DFT results

compound; symmetry; system; method; remark; result; expt.
tetragonal indium monobismuthide; P4/nmm, No. 129; P at the Bi position (P_Bi), 25% P-doped; GGA-PBEsol; -; "a-axis lattice constant 4.770 Å; lattice constant c 4.887 Å; ⟨dNN⟩ (dopant site, 4-fold coordination) 2.744 Å; change in cell volume per atom -4.752 %"; -
calcium metagermanate wollastonite; P-1, No. 2; -; DD-RSH-CAM; -; "theoretical max. energy gap near EF 7.694 eV; theoretical occupied-unoccupied gap 7.694 eV"; -
monoclinic iron platinum antimonide FePtSb6; C2/m, No. 12; Co at the Pt position (Co_Pt), 1 out of 4; MS1; -; theoretical occupied-unoccupied gap 0.025 eV; -
tetragonal intermetallic VCuZn6; P4/mmm, No. 123; neutral vanadium vacancy (Vac_V), 32-atom supercell, referenced to the pure elements; optB88-vdW; doubtful: it includes the strain energy of another functional's geometry; formation enthalpy 0.44 eV; -
rhombohedral tin telluride Sn3Te4; R-3m, No. 166; As at the Sn position (As_Sn) (site 2 of 2), 1 out of 12; optB86b-vdW; -; DOS within ~0.4 eV of EF 0.497 states/eV per atom; -
tetragonal Al5NP4; I-4, No. 82; -; HSE; -; "a-axis lattice constant 8.257 Å; lattice constant c 5.237 Å; density ρ 2.538 g/cm³; nearest-neighbor distance averaged over all atoms 2.142 Å; average Al nearest-neighbor distance 2.023 Å"; -
cubic iron silicide Fe11Si5; Pm-3m, No. 221; Co at the Fe position (Co_Fe) (next to 3 Fe and 5 Si), 1 out of 22; GGA-PBEsol; -; "a-axis lattice constant 5.504 Å; ⟨dNN⟩ (dopant site, 8-fold coordination) 2.390 Å; change in cell volume per atom 0.123 %"; -
tetragonal calcium silver germanide CaAg2Ge2; I4/mmm, No. 139; neutral Ag vacancy (V_Ag), 25-atom supercell, referenced to the pure elements; SevenNet-l3i5 (machine-learned potential); -; formation enthalpy 0.58 eV; -
L12 FePd3; Pm-3m; (311) surface, 4.6 Å film; AM05; -; work function 4.62 eV; -
rhombohedral intermetallic Zr2Ir3In2; R-3m, No. 166; Pt at the Ir position (Pt_Ir) (11-fold site), 8.33% Pt-doped; r²SCAN; -; DOS within ~0.4 eV of EF 0.314 states/eV per atom; -
cubic potassium thallium chloride KTlCl2; Fm-3m, No. 225; -; HSE; -; theoretical direct gap Eg,dir 5.308 eV; -
Y2CuAs2; P63/mmc; -; PET-MAD-S 1.6 (machine-learned potential); -; ΔEf -1.35 eV per atom; -
orthorhombic InGa5P3As3; Pmm2, No. 25; neutral P vacancy (V_P) (next to 3 Ga and 1 In), 24-atom supercell, referenced to the pure elements; MACE-MPA-0+D3(BJ) (machine-learned potential); -; formation enthalpy 2.46 eV; -
tetragonal scandium cobalt aluminum germanide Sc2CoAl4Ge2; I4/mmm, No. 139; In at the Ge position (In_Ge), 1 out of 8; GGA-PBEsol; -; DOS within ~0.4 eV of EF 0.321 states/eV per atom; -
orthorhombic titanium molybdenum carbide Ti2MoC3; Pnma, No. 62; Ta at the Ti position (Ta_Ti) (site 1 of 2), 1 out of 16; r²SCAN; -; ΔE_sub 0.63 eV; -
tetragonal LaRhNP(100) surface; P4/nmm, No. 129; film thickness 7.8 Å; mBEEF; -; work function 3.13 eV; -
tetragonal magnesium scandium zirconium carbide MgScZr2C; P4/mmm, No. 123; In at the Mg position (In_Mg), 1 out of 8; GGA-PBEsol; -; ΔE_sub -1.63 eV; -
Nb5CrCN5; Pm; Ti substituting for Nb (site 2 of 5), 1 in 10; GGA-PBEsol; not the ground state; "DOS within ~0.4 eV of EF 0.445 states/eV per atom; spin polarization around the Fermi energy 7.82 %; total spin moment ms of the cell 5.367 μB; largest atomic spin magnetic moment 2.401 μB"; -
delafossite ScAgO2; -; -; HSE; -; theoretical bandgap energy 3.54 eV; optical gap 3.8 eV (powder, diffuse reflectance)
rhombohedral intermetallic Ni2CuAl4(11-20) surface; R-3m, No. 166; film thickness 10.1 Å; r2SCAN-L; -; work function 4.61 eV; -
monoclinic K2CeCuAgS4; Cm, No. 8; -; GGA-PBEsol; -; mixing energy relative to K2CeCu2S4 and K2CeAg2S4 in the C2/m structure 13.24 meV per atom; -
Zr3TiS8; -; neutral Zr vacancy in a sheet, 36-atom cell; r2SCAN+D3(BJ)-ATM; -; ionization potential 6.72 eV; -
tetragonal aluminium nitride; P4_2/mnm, No. 136; -; vdW-DF-cx; -; "Voigt–Reuss–Hill shear modulus 89.76 GPa; polycrystalline Young's modulus (Hill) 230.7 GPa; single-crystal elastic constant C11 237.0 GPa; single-crystal elastic constant C12 142.1 GPa; single-crystal elastic constant C13 122.7 GPa; single-crystal elastic constant C33 385.2 GPa"; AlN (P63mc): shear modulus 128 GPa (isotropic average), Young's modulus 310 GPa (ceramic, 99.8% pure)
monoclinic zirconium titanium selenide ZrTiSe4; P2/m, No. 10; Ce at the Zr position (Ce_Zr), 1 out of 4; r²SCAN; -; DOS within ~0.4 eV of EF 0.220 states/eV per atom; -